First-principles data

the zirconium ruthenium nickel germanide Zr2Ru3NiGe3 (space group Amm2) was studied in MS1, where its computed band gap equals 0.0 eV.
The (110) surface plane of intermetallic Pd5AgZn4 (space group P4/mmm) (t_film = 8.2 Å) was studied in HSE06, where its computed band gap equals 0.0 eV.
Within HSE06, a film, in (110) orientation, of intermetallic VNi (around 9 Å thick, {100} surface in the parent cubic setting, substitutional Co on the outermost Ni sites) is found to have a computed band gap of 0.0 eV.
intermetallic Y3Pt2Ga4 (space group C2/m) was studied in mTASK, where its computed band gap equals 0.0 eV.
Within HSEsol, intermetallic Hf4InSn (space group P4/mcc) is found to have a computed band gap of 0.0 eV.
bcc In was studied in HSE06, where its computed band gap equals 0.0 eV. In the lab, In (I4/mmm) shows a band gap of 0 eV (a metal, no gap).
Within HSE06, the rubidium sodium mercury bromide RbNaHg2Br6 (space group R-3) is found to have a computed band gap of 3.2 eV.
Within PBEsol, the (110) surface of Tl2GeF6 (space group Fm-3m) (6.0 Å film) is found to have a computed band gap of 4.9 eV.
The (11-20) surface plane of BeZn3S2Se2 (space group R3m) (t_film = 3.8 Å) was studied in HSE03, where its computed band gap equals 3.8 eV.
the radium oxide RaO (space group Fm-3m) was studied in PBEsol, where its computed band gap equals 1.7 eV.
Within HSE06, the yttrium magnesium germanide Y2Mg3Ge2 (space group P-1) is found to have a computed band gap of 0.0 eV.
Within HSE12s, the (11-20) surface plane of intermetallic Co2AgCu (space group R3m) (t_film = 5.2 Å) is found to have a computed band gap of 0.0 eV.